crystal	space group	system	functional	remark	result	lab value
Cu<sub>2</sub>CdGeSe<sub>3</sub>Te	Cm	-	MACE-MPA-0 (machine-learned potential)	without LO-TO splitting	highest-frequency Γ mode without LO–TO splitting 225 cm^-1	-
PbSi<sub>3</sub>C<sub>6</sub>	Cm	at 10 GPa	AM05	-	average DOS within approximately ±0.2 eV of the Fermi level 0.177 states/eV per atom	-
Mn<sub>2</sub>CoSn	F-43m	+1.2% uniaxial strain along [111]	HSE03	-	net spin moment 2.28 Bohr magnetons per atom	unstrained Mn2CoSn (F-43m): saturation moment per atom = 0.745 μB (polycrystal, 5 K, SQUID)
YAlGa	P-6m2	-	DFT-HSE06	doubtful: it includes the strain energy of another functional's geometry	E<sub>f</sub> -0.67 eV atom⁻¹	-
V<sub>2</sub>GaC	R-3m	-	DFT-r2SCAN	-	e-ph resistivity at 300 K (I ∥ ab) 24.60 μΩ-cm; phonon-induced electrical resistivity in the c direction at 300 K 24.59 μΩ-cm; electron-phonon coupling parameter 0.399; mean free path of electrons at 300 K 5.319 nm	-
Pd<sub>2</sub>In<sub>3</sub>	P-3m1	-	HISS	doubtful: differences from other cells or methods may come from unequal k-meshes, smearings or other settings; without LO-TO splitting	highest-frequency Γ mode without LO–TO splitting 190 cm^-1	-
LiScAlBiO6	R3	-3% uniaxial strain along [1-100]	DFT-HSE06	-	calculated smallest valence-to-conduction band gap at the same k-point 2.817 eV	-
ScGaZnO4	R3m	-	DFT-r2SCAN	-	volumetric mass density 5.141 g/cc; mean nearest-neighbor separation 1.964 Å; lattice constant a 3.271 Å; c-axis length 25.52 Å; average Sc-site bond length (6 nearest neighbors) 2.139 Å	-
CuCNS	P6<sub>3</sub>mc	-	DFT (LDA)	-	volume per atom 15.8 A^3/atom	CuCNS (Pbca): volume = 16.53 Å³/atom (diffraction)
GeSi7	P-43m	+2.4% uniaxial strain along [111]	MACE-MPA-0 (machine-learned potential)	-	strain energy 5.475 meV atom⁻¹; stress along the uniaxial loading direction (positive for tension) 3.483 GPa	-
HfZrSb	C2/c	-	MACE-MPA-0 (machine-learned potential)	-	aggregate shear-wave velocity V<sub>S</sub> 1.984 km s⁻¹; Debye temperature Θ<sub>D</sub> from the average sound velocity 236.0 K	-
ordered CdBeS<sub>0.5</sub>Se<sub>1.5</sub>	P3m1	-	DFT-r2SCAN	without LO-TO splitting	highest-frequency Γ mode without LO–TO splitting 597 cm^-1	-
AgAuAl<sub>2</sub>S<sub>4</sub>	I-4	-	DFT-r2SCAN	-	max. Γ phonon freq. (computed cell) 443.3 cm^-1	-
M-type LuTaO<sub>4</sub>	-	-	r2SCAN+rVV10	-	E<sub>f</sub> -3.58 eV atom⁻¹	-
WMoVCrC2	P4mm	-	DFT-r2SCAN	-	min. optical phonon freq. at Γ (imag. as negative) 126.2 cm^-1	-
Ba<sub>2</sub>PdLi	R3m	-	DFT-r2SCAN	-	E<sub>f</sub> -0.30 eV atom⁻¹	-
VNbCN	I4<sub>1</sub>md	-	optB88-vdW	doubtful: it includes the strain energy of another functional's geometry	E<sub>f</sub> -0.86 eV atom⁻¹	-
LuSi2NbO8	I-4m2	-	DFT-r2SCAN	doubtful	effective mass of electrons 2.33 m0	-
Ti3MoIr2	Cmmm	-	DFT (LDA)	-	E<sub>f</sub> -0.77 eV atom⁻¹	-
LaZnAl	Imm2	+2% biaxial strain in the (001) plane	DFT-r2SCAN	-	lattice constant a 4.767 Å; unit-cell parameter b 7.922 Å; c-axis length 7.469 Å; volumetric mass density 5.445 g/cc; mean nearest-neighbor separation 2.809 Å; minimum first-shell distance around Zn 2.613 Å	-
BaCdTe<sub>2</sub>	I-4m2	-	DFT-r2SCAN	-	Debye temperature Θ<sub>D</sub> from the average sound velocity 164.3 K	-
Sn2O3	P21/c	-0.75% biaxial strain in the (001) plane	r2SCAN+D3(BJ)	-	volume per atom 13.7 A^3/atom	-
ordered Cd<sub>0.8</sub>Hg<sub>0.2</sub>S<sub>0.8</sub>Se<sub>0.2</sub>	R3m	-	DFT-r2SCAN	-	E<sub>f</sub> -0.70 eV atom⁻¹	-
Mg<sub>3</sub>Ga	Pm-3m	-	DFT-HSE06	without LO-TO splitting	highest-frequency Γ mode without LO–TO splitting 269 cm^-1	-
WCo	Pmma	+1.5% biaxial strain in the (001) plane, other dimensions held	DFT-PBEsol	-	min. optical phonon freq. at Γ (imag. as negative) 66.95 cm^-1	-
Ga<sub>5</sub>N<sub>4</sub>Sb	R3m	-	DFT-r2SCAN	doubtful	average DOS within approximately ±0.2 eV of the Fermi level 0.126 states/eV per atom	-
Rb<sub>2</sub>PtC<sub>2</sub>	P-3m1	-	PET-OMAD-S (machine-learned potential)	-	E<sub>f</sub> -0.02 eV atom⁻¹	-
KBaBi	F-43m	-	PET-MAD-S 1.6 (machine-learned potential)	-	compression modulus 19 GPa	-
HfMoSi<sub>2</sub>C<sub>4</sub>	P3m1	-1% biaxial strain in the (0001) plane	DFT-r2SCAN	-	strain along the (0001) plane normal 0.548 %	-
Cd2SSe	Pmc21	-	PET-OMat-S+D3(BJ) (machine-learned potential)	-	mean phonon thermal conductivity κ<sub>ph</sub> at a temperature of 300 K 6.280 W m-1 K-1; isotopically pure lattice thermal conductivity κ<sub>pure</sub> at 300 K, averaged over x, y and z 6.460 W m-1 K-1	-
BaY<sub>2</sub>O<sub>4</sub>	Cmcm	-	HSE12s	-	calculated VBM–CBM gap 4.66 eV	-
eta-Ti3N2	R-3m	-	DFT (LDA)	-	average DOS within approximately ±0.2 eV of the Fermi level 0.544 states/eV per atom	-